Q: What does HSE06 with spin-orbit coupling give for KAuCdPo2 (I-4m2)?
A: The energy gap Eg from HSE06 with spin-orbit interaction is 0.00 eV and the HSE06 topological band gap is 0.00 eV.

Task: estimate the HSE06 hybrid DFT result for ScTaN2 (P63/mmc).
Answer: calculated E_gap 0.16 eV

Q: What does r²SCAN+rVV10 give for RhVO4 (I4_1md, No. 109)?
A: The formation energy is -1.88 eV/atom.

Q: What does r2SCAN meta-GGA give for Sn2OF2 (C2/m, No. 12)?
A: The calculated Kane energy at the minimum direct band gap is 2.26 eV.

Task: estimate the PBEsol, with HSE06's band energies result for 4H-PbI2 (carriers: holes).
Answer: full-matrix-element hole mobility along the axis where it is largest 24 cm2/V·s, μh (basal plane) 23 cm2/V·s, μp ∥ c (uniaxial crystal) 24 cm2/V·s, weighted hole mobility μ(m*_DOS/me)^(3/2) 10 cm2/V·s, momentum relaxation time τm for holes 9 fs and absolute value of the Seebeck coefficient S at p = 10¹⁸ cm⁻³ (p-type, same model) 420 μV K⁻¹

Q: What does r2SCAN meta-GGA give for ZrOsSn (P-62m, No. 189)?
A: The V/N is 18.9 Å³/atom.

Q: What does r2SCAN meta-GGA give for Na2O2 (P6_3/mmc, No. 194)?
A: The high-frequency relative permittivity is 2.47, the lowest optical phonon frequency is 107 1/cm, the maximum zone-center phonon frequency with LO-TO splitting is 782 1/cm and the dielectric factor 1/ε∞ − 1/ε0 in the Fröhlich coupling is 0.243.

Task: estimate the r²SCAN+rVV10 result for Tl4PbTe3 (I4/mcm, No. 140).
Answer: density 9.04 g/cm³, energy above the lowest-energy combination of other phases -27 meV/atom and cohesive energy 2.90 eV/atom
In experiments on it, the density is 9.07 g/cm³ (tetragonal, experimental density).

Task: estimate the r²SCAN+rVV10 result for Tl2HfS3 (P2_1/m, No. 11).
Answer: formation energy -1.17 eV/atom

Task: estimate the r2SCAN meta-GGA result for CaTb2S4 (I-42d, No. 122) (spin-restricted).
Answer: shear modulus μ 40.3 GPa and Young's modulus 102 GPa

Q: What does r²SCAN+rVV10 give for BaTi3O6 (C2/m)?
A: The formation energy is -3.28 eV/atom.

Task: estimate the r2SCAN meta-GGA result for CuBO2 (I-42d, No. 122).
Answer: energy separation between the highest and second-highest valence bands at the VBM k-point 0.20 eV, smallest vertical energy difference between the electron band and the next band near the CB edge 3.24 eV and closest approach in energy of the top valence band to the next lower band around the VBM 0.00 eV

Q: What does DFT (PBEsol) give for BaCuGeF (P4/nmm, No. 129)?
A: The magnetic moment per atom is 0.00 μB/atom.

Task: estimate the the Hubbard-I limit (on PBEsol, with multiplets scaled to measurement) result for Tm4Ni2InGe4 (C2/m, No. 12).
Answer: f-ion oxidation state (Hubbard-I) 3 and energy cost of promoting an electron from the occupied bands into the f states within Hubbard-I 1.9 eV

Q: What does r²SCAN, from the optical spectrum give for ThPtSi (I4_1md, No. 109)?
A: The free-carrier plasma frequency ωp is 3.07 eV.

Task: estimate the r²SCAN with spin-orbit coupling result for Sr5Sn3TeBr14 (Imm2).
Answer: spin splitting at the top of the valence band with the r2SCAN meta-GGA 141 meV, Rashba spin-orbit coupling strength at the top of the valence band in r2SCAN 0.73 eV Å, uniaxial share of the spin texture around the valence band maximum, calculated with r2SCAN 98 %, overall single-axis fraction of the VBM spin texture (r2SCAN) 98 % and r2SCAN spin splitting at the conduction band minimum 13 meV

Q: What does r²SCAN+rVV10 give for Sr2OI2 (Ibam)?
A: The larger of the average electron and hole effective masses is 1.40 m₀ and the average effective mass m* of the heavier charge carrier relative to that of the lighter one is 2.78.

Q: What does Boltzmann equation in PET-MAD (on a structure that the potential relaxed and DFT didn't) give for Ti2IrAuSn2 (P-4m2, No. 115) (temperature: 300)?
A: The mean phonon thermal conductivity κph at room temperature from the Peierls-Boltzmann equation with a learned interatomic potential is 8.90 W/mK, the maximum directional lattice thermal conductivity κ_lat at room temperature (BTE with MLIP force constants) is 9.10 W/mK, the κL along the lowest-κ direction at room temperature (MLIP, BTE) is 8.60 W/mK, the ratio of largest to smallest principal lattice thermal conductivity at room temperature from the phonon Boltzmann equation with a machine-learnt potential is 1.06, the average isotopically pure lattice thermal conductivity at room temperature (BTE, machine-learning potential) is 9.10 W/mK and the MLIP-predicted mean relative line width of the phonon modes at room temperature from the Peierls-Boltzmann equation is 0.8 %.

Q: What does r2SCAN meta-GGA give for BaPb(BO3)2 (R-3, No. 148)?
A: The density is 5.59 g/cm³, the energy above the lowest-energy combination of other phases is -9 meV/atom and the cohesive energy is 5.75 eV/atom.

Task: estimate the r2SCAN meta-GGA result for Rb3PdF5 (P4bm).
Answer: magnetic moment per atom 0.00 μB/atom

Task: estimate the r²SCAN+rVV10 result for BaZnI (P-3m1, No. 164).
Answer: density 4.76 g/cm³, energy above the lowest-energy combination of other phases 184 meV/atom, cohesive energy 2.79 eV/atom and electronic DOS g(EF) 0.53 per eV per atom

Task: estimate the r2SCAN meta-GGA result for Tl2Sn (I4/mmm, No. 139).
Answer: formation energy 0.06 eV/atom

Task: estimate the r²SCAN, static, by perturbation theory result for TlAsS2 (Cc).
Answer: powder average of the second-order non-linear coefficient d at zero frequency 32.66 pm/V and largest static nonlinear optical coefficient d for parallel polarisations 70.48 pm/V

Q: What does DFT (PBEsol) give for LaAgSi2 (Cmcm)?
A: The λep⟨(ħω)²⟩ is 175 meV² and the logarithmic average phonon frequency ω_log is 20.0 meV.